Simulation summary

compound; space group; system; theory; remark; result; experimental value
Pt; Fm-3m; -; SCAN; -; bulk elastic modulus 295 GPa; bulk modulus = 276 GPa (fcc)
zinc telluride ZnTe; P6_222; -; BLYP+D3(BJ); -; elastic Debye temperature θ_D 256.0 K; ZnTe (cubic, F-43m): Debye temperature = 225 K (single crystal)
magnesium zinc oxide Mg2ZnO3; P-3m1; (11-20) plane strained biaxially by +0.5%; PBEsol; -; "cell parameter a 3.006 Å; unit-cell edge length c 7.344 Å; D_calc 4.700 g/cm^3; average nearest-neighbor distance 2.109 Å; minimum first-shell distance around Mg 2.099 Å; longest Mg–X distance (X = first-shell neighbor) 2.124 Å"; -
chromium titanium hafnium nitride CrTiHfN3; P3m1; -; PET-OMat-S (machine-learned potential); -; cell volume per atom 10.0 Å³ per atom; -
tungsten oxide WO3; Pm-3m; uniaxial [001] strain of +0.8%; SevenNet-l3i5 (machine-learned potential); -; "strain energy E_s 1.635 meV/atom; uniaxial normal stress (compression negative) 4.487 GPa"; -
In3NAs2; P3m1; -; PBE; -; theoretical E_g 0.00 eV; -
Ti2Si3C5; R3m; -; r2SCAN; doubtful; effective mass of electrons 0.75 m₀; -
Sn2CSi; P3m1; -1.2% uniaxial strain along [0001]; r2SCAN; -; theoretical E_g 0.00 eV; -
Ba2InSbSe5; Cmc21; +0.75% uniaxial strain along [001]; PBE0@PBE; -; theoretical E_g 2.04 eV; unstrained Ba2InSbSe5 (Cmc21): optical gap = 1.92 eV (at an unstated temperature)
SnSSe; P-3m1; (0001) plane strained biaxially by +1.5%; PBE+D3(BJ); without LO-TO splitting; top zone-centre optical mode 310 1/cm; -
SnGeO4; Cmmm; uniaxial [010] strain of -0.75%; PET-MAD-S 1.6 (machine-learned potential); without LO-TO splitting; top zone-centre optical mode 813 1/cm; -
MgY4ScRu2 intermetallic; R-3m; -; optB88-vdW; doubtful: it includes the strain energy of another functional's geometry; ΔE_f -0.16 eV per atom; -
HfMoCN; P3m1; -; LDA; -; "average DOS within approximately ±0.2 eV of the Fermi level 0.693 states/eV per atom; average electron speed at the Fermi level 3.125 10⁵ m/s"; -
GaBAs2; P-6m2; constrained to the GaBP2 lattice; LDA; -; theoretical smallest direct gap 0.606 eV; -
SnGe7SSe7; Pm; +1.5% uniaxial strain along [001]; HSE06@PBE; -; theoretical smallest direct gap 1.256 eV; -
Sr2NbPbO6; P4/mmm; -; MACE-MPA-0 (machine-learned potential); -; lowest q = 0 optical phonon frequency ν_opt (minus sign if imaginary) -208.6 1/cm; -
η-AuSn4; Ccce; (001) plane strained biaxially by -0.75%; PBEsol; -; cell volume per atom 24.5 Å³ per atom; unstrained AuSn4 (Aea2): volume = 24.84 Å³/atom (diffraction)
Ag3Sn intermetallic; Fm-3m; -; PBEsol; -; "D_calc 10.10 g/cm^3; average nearest-neighbor distance 2.869 Å; cell parameter a 6.627 Å; average distance from the Ag site to its 8 nearest neighbors 2.869 Å"; Ag3Sn (Pmmn): density = 9.83 g/cm³ (aged filings)
B2 AuMn; -; -; PBEsol; not the ground state; magnetization M 2.02 μB/atom; -
hexagonal InGaO3; P63/mmc; -; LAK; -; theoretical E_g 2.48 eV; InGaO3 (β-Ga2O3 type, C2/m): band gap = 3.3 eV (approximate)
BN; F-43m; uniaxial [111] strain of -3%; CHGNet 0.3.0 (machine-learned potential); -; cell volume per atom 5.8 Å³ per atom; unstrained BN (F-43m): volume = 5.91 Å³/atom (diffraction)
In2GeSiO7; Cm; +1.6% biaxial strain in the (100) plane, other dimensions held; HSE06@PBE; -; theoretical smallest direct gap 3.976 eV; -
TiSnSi2O8; P3; P3 order with 88% unlike pairs; rigid-ion Morse (force field); -; total energy with respect to the P3 configuration with 25% unlike-atom pairs -34.70 meV/atom; -
barium manganese antimonide BaMnSb2; I4/mmm; uniaxial [110] strain of +1.5%; r2SCAN; -; magnetization M 0.00 μB/atom; -